Simulation summary

SrPbCd2O2S2 (P3m1) (on the lattice of SrPbZn2O2S2) was studied in rVV10, where its theoretical Eg equals 1.67 eV.
Ga2HfLaPd2 (P-3m1) was studied in PBEsol+SOC, where its theoretical Eg equals 0.00 eV.
Lu4Te5S (Pm) was studied in DD-RSH-CAM, where its theoretical Eg equals 1.76 eV.
CoTi2 (I4/mmm) was studied in HISS, where its theoretical Eg equals 0.00 eV. Measurements on CoTi2 (Fd-3m) find a band gap of 0 eV (a metal, no gap).
Within MS2, ordered Mg0.5Cd0.5O (R-3m) (+2% biaxial strain in the (0001) plane) is found to have a theoretical Eg of 1.44 eV.
Within rev-vdW-DF2, Cu2CdSiS2Te2 (C2) is found to have a theoretical Eg of 0.57 eV.
Within DFT (PBEsol), Hg6S2Se5Zn (R3m) (on the lattice of Cd6ZnS2Se5) is found to have a theoretical Eg of 0.00 eV.
PdP2S6 (Pmna) was studied in vdW-DF2, where its theoretical Eg equals 1.03 eV.
InGaCdO4 (R3m) was studied in DD-RSH-CAM, where its theoretical Eg equals 3.05 eV.
OsP4 (C2221) was studied in OFR2, where its theoretical Eg equals 0.73 eV. Experimentally, OsP4 (r, CdP4 type, P21/c) has a band gap of 0.4 eV (powder, 300 to 500 K, thermal gap, twice the resistivity activation energy, resistivity vs temperature).
CrMo3Ru2 (R-3m) (-2.4% biaxial strain in the (11-20) plane) was studied in HISS, where its theoretical Eg equals 0.00 eV.
Within hybrid DFT (HSE06), alpha-lithium boron nitride (at 15 GPa) is found to have a theoretical Eg of 4.97 eV.